| Crystal | Space group | System | measured | Functional | Remark | Result |
|---|---|---|---|---|---|---|
| CaNbO4 | P21/c | - | - | HSE06 hybrid DFT | - | theoretical E_g (direct) 4.32 eV; crystal density 4.44 g/cm3; ΔE vs. competing phases 93 meV per atom |
| tetragonal Cd2SnSiP4 | I-4, #82 | point defect Au_{Cd} | - | r2SCAN, against HSE06's band edges | - | donor transition level below the conduction band minimum 1.58 eV; acceptor transition level relative to the valence band maximum 0.83 eV; ionisation energy of the defect's deepest level with respect to the closer band edge 0.83 eV |
| triclinic In(IO3)2(OH)·H2O | P-1, #2 | - | volume 13.04 Å³/atom (293 K, diffraction) | r2SCAN+rVV10 | - | average volume per atom 12.5 A^3/atom |
| monoclinic Sm2(CN2)3 | C2/m, #12 | - | - | HSE06 hybrid DFT | 4f levels left out | theoretical E_g (direct) 3.73 eV; theoretical band gap with SOC 3.56 eV |
| cubic MgPt3 | Pm-3m, #221 | (110) facet | - | r2SCAN meta-GGA | - | E_surf 1.81 J/m^2 |
| orthorhombic Y2CuGe | Amm2, #38 | - | - | r2SCAN meta-GGA | - | average volume per atom 22.6 A^3/atom |
| ReCu48Sn15 | Fmm2 | no spin | - | r2SCAN meta-GGA | - | average volume per atom 13.9 A^3/atom |
| trigonal BiCo2O6 | P-31m, #162 | - | - | DFT (PBEsol) | - | crystal density 7.29 g/cm3; ΔE vs. competing phases -8 meV per atom; DOS at the Fermi level 0.58 per eV per atom |